DFT results

We ran r2SCAN meta-GGA on platinum monosilicide (F-43m) (under 12 GPa pressure) (remark: without LO-TO splitting) and found that its highest phonon wavenumber at q = 0 (without LO–TO splitting) is 413 1/cm. When GeSi3 (P2/m) (biaxial ε∥ = +0.8%, (001) plane) is calculated with DFT (PBEsol), the average volume per atom is 21.0 Å^3/atom. We ran SevenNet-l3i5 (machine-learned potential) on SiSn (P6_3mc) and found that its Hill shear modulus is 26.45 GPa, its VRH Young's modulus is 67.47 GPa, its stiffness matrix element C11 is 84.90 GPa, its stiffness matrix element C12 is 31.75 GPa, its stiffness matrix element C13 is 29.84 GPa and its stiffness matrix element C33 is 98.25 GPa. We ran DFT-LDA on cubic perovskite barium zirconium oxide (initial space group Amm2) and found that its ΔE relative to Pm-3m is 0.00 meV per atom, its νH is 0.253, its polycrystalline P-wave velocity is 6.995 km s⁻¹, its transverse acoustic velocity vT in polycrystalline form is 4.025 km s⁻¹ and its ΘD (elastic) is 547.9 K. As measured, BaZrO3 (Pm-3m) has a Poisson's ratio of 0.237 (polycrystal, 96% dense, 298 K) and a Debye temperature of 544 K (from elastic constants, ultrasonic pulse echo). We ran DFT (PBEsol) on chalcopyrite AISe (biaxial ε∥ = -2%, (001) plane) and found that its average volume per atom is 27.0 Å^3/atom. When unstrained AgInSe2 (I-42d) is measured, the volume is 27.27 Å³/atom (diffraction). We ran DFT (PBE) on scandium orthotantalate (P2_1/c) (biaxial ε∥ = -2.4%, (001) plane) and found that its maximum first-shell bond length around scandium is 2.230 Å and its out-of-plane strain normal to (001) is 2.403 %. We ran WC on RuTiCN (P6_3mc) (under 6 GPa pressure) and found that its calculated VBM–CBM gap is 0.00 eV. When magnesium cobaltite (Pmmn) is calculated with r2SCAN+rVV10, the calculated direct band gap is 1.469 eV.